With DFT-r2SCAN, we obtain for BaAuO2 (P63/mmc, hexagonal) (+2.25% shear, axes [0001] and [11-20]) an electronic DOS in a window of about ±0.2 eV centered on the Fermi energy of 1.556 states/eV per atom, a total energy per atom referenced to zero strain of 0.199 meV per atom and a tangential stress of 0.119 GPa.

Calculations on La3NOS2 (C2/m, monoclinic) (+1.5% shear, axes [100] and [010]) with DFT-PBEsol (remark: without LO-TO splitting) yield a maximum zone-center phonon frequency (no LO-TO splitting) of 530 cm^-1.

With DFT-r2SCAN, we obtain for MgZn4SeS2Te2 (Cm, monoclinic) (remark: doubtful) a mh* (harmonic average over directions) of 0.341 m₀.

Calculations on MgSc2B6 (P6/mmm, hexagonal) with PET-MAD-S 1.6 (machine-learned potential) yield a minimum optical phonon frequency ω_min at the Γ point (imaginary modes negative) of 254.0 cm^-1.

With DFT-r2SCAN, we obtain for PbLaS2F (P4/nmm, tetragonal) an electron effective mass m* of 0.49 m₀.

Calculations on CsLiPdH2 (I4mm, tetragonal) with mBJ yield an electron effective mass m* of 0.45 m₀.

Calculations on ScTlS2 (R-3m, rhombohedral) with DFT-PBEsol yield a minimum optical phonon frequency ω_min at the Γ point (imaginary modes negative) of 56.65 cm^-1, a relative permittivity εr (electronic contribution, averaged over directions) of 9.353, a lattice thermal conductivity (κxx + κyy + κzz)/3 at 300 K of 2.389 W/m·K, a lattice thermal conductivity perpendicular to the c axis at 300 K of 2.899 W/m·K, a κL along the c axis at 300 K of 1.370 W/m·K and a direction-averaged lattice contribution to the thermal conductivity at 300 K with every element isotopically pure of 2.397 W/m·K.

When unstrained InN (zincblende, F-43m) is measured, the band gap is 0.61 eV (direct). Calculations on zinc-blende InN (ε_biax = -2.4% in the (001) plane) with DFT-r2SCAN yield a computed energy band gap of 0.0 eV.

With DFT-HSE06, we obtain for Hf2WIn (P4/mmm, tetragonal) an electronic DOS in a window of about ±0.2 eV centered on the Fermi energy of 0.363 states/eV per atom, an average vF of 5.833 10⁵ m/s, a shear modulus (VRH average) of 67.45 GPa, a VRH-averaged elastic modulus E of 174.1 GPa, a single-crystal elastic constant C11 of 231.4 GPa and a single-crystal elastic constant C12 of 106.1 GPa.

Calculations on MgPb3Se3Te (R3m) with DFT-PBEsol yield an ε(0) of 25.

Calculations on Rb2HfBr4I2 (C2/m, monoclinic) with CAM-B3LYP yield a computed energy band gap of 6.9 eV.

Calculations on SrNiCuAl (R3m) with PET-OMat-S (machine-learned potential) (remark: without LO-TO splitting) yield a maximum zone-center phonon frequency (no LO-TO splitting) of 335 cm^-1.

Calculations on ZrSnO4 (C2/c, monoclinic) with DFT-PBEsol yield an ε(0) of 23.

Calculations on SnSi6C2Ge5 (R3m, rhombohedral) with DFT-PBEsol yield a single-crystal elastic constant C33 of 214.7 GPa, a single-crystal elastic constant C44 of 52.79 GPa, a VRH Poisson's ratio of 0.241, a Vickers hardness (empirical model) of 8.630 GPa, a speed of sound (longitudinal, polycrystalline) of 6.270 km/s and a shear sound speed (polycrystalline) of 3.665 km/s.

Calculations on In2SiGeO6 (P31m, trigonal) with r2SCAN+D3(BJ)-ATM yield a mean atomic volume of 14 Å³ per atom.

Calculations on BaCa2Bi2 (P-3m1, trigonal) with EV93 yield a relative permittivity εr (electronic contribution, averaged over directions) of 8.793 and a static refractive index n(0) averaged over directions of 2.965.

Experiment gives WSe2 (P63/mmc) at ambient pressure a volume of 20.15 Å³/atom (diffraction). Calculations on 2H-WSe2 (pressure: 1.5 GPa) with r2SCAN+D3(BJ) yield a mean atomic volume of 20 Å³ per atom.

With DFT-r2SCAN, we obtain for Cu2CdSiS2Te2 (C2, monoclinic) a mean atomic volume of 23 Å³ per atom.

Calculations on Zn5S2SeTe2 (Cm, monoclinic) (ε_biax = +2% in the (001) plane) with AM05 yield a computed minimum direct band gap of 0.943 eV.

Experimentally, BN (3-layer polytype, R3m) at ambient pressure has an optical gap of 5.95 eV (8 K, micro-photoluminescence). With DFT (LDA), we obtain for rhombohedral BN (pressure: 4 GPa) a computed energy band gap of 3.7 eV.

With rVV10, we obtain for Sn2O3 (C2/m, monoclinic) (ε_biax = -2% in the (001) plane) (remark: without LO-TO splitting) a maximum zone-center phonon frequency (no LO-TO splitting) of 619 cm^-1.

Calculations on ScIn2N3 (Imm2, orthorhombic) with vdW-DF-C09 yield a computed energy band gap of 1.2 eV.

With DFT-HSE06, we obtain for beta-GaN a highest Gamma-point phonon wavenumber of the calculated cell of 699.7 cm^-1.

Calculations on InGaN2 (I-42d) (-0.5% biaxial strain in the (001) plane) with GFN1-xTB (tight binding) yield a total energy per atom referenced to zero strain of 0.266 meV per atom and an average in-plane normal stress (+ tensile, − compressive) of -0.609 GPa.

Calculations on Cs2LiYI6 (Fm-3m, cubic) with DFT-r2SCAN yield an E_form of -1.8 eV per atom.

With WC, we obtain for HfGaAl (Imma, orthorhombic) an electronic DOS in a window of about ±0.2 eV centered on the Fermi energy of 0.324 states/eV per atom.

Calculations on Zr2TeS (Pmc21) with DFT-HSE06 yield a mean atomic volume of 22 Å³ per atom.

Calculations on RbOsF6 (R-3m, rhombohedral) with DFT-r2SCAN (remark: doubtful) yield a mh* (harmonic average over directions) of 6.677 m₀.

Calculations on K2CaI3Br (Cm, monoclinic) with DFT-PBEsol yield a mh* (harmonic average over directions) of 1.259 m₀, a shear modulus (VRH average) of 7.51 GPa, a VRH-averaged elastic modulus E of 19.24 GPa, a highest Gamma-point phonon wavenumber of the calculated cell of 189.7 cm^-1, an excess enthalpy over a mechanical mixture of C2/m K2CaBr4 and C2/m K2CaI4 of -1.234 meV per atom and a VRH Poisson's ratio of 0.280.

With DFT-r2SCAN, we obtain for KAu2P2 (I4/mmm, tetragonal) an electronic DOS in a window of about ±0.2 eV centered on the Fermi energy of 0.233 states/eV per atom, a direction-averaged Drude plasma frequency of 4.377 eV, a basal-plane Drude plasma energy ħω_p of 4.003 eV, a free-carrier plasma energy in the c direction of 5.043 eV, a direction-averaged ρλ of 20.50 10⁻¹⁶ Ω m² and a basal-plane ρλ of 24.40 10⁻¹⁶ Ω m².

Calculations on SeO2 (P42/mbc, tetragonal) with SevenNet-0+D3(BJ) (machine-learned potential) yield a minimum optical phonon frequency ω_min at the Γ point (imaginary modes negative) of -36.93 cm^-1.

Calculations on Cr2Ru3Ir3 (Fmmm, orthorhombic) with PBEsol+SOC yield a magnetic moment of 0.2 Bohr magnetons per atom.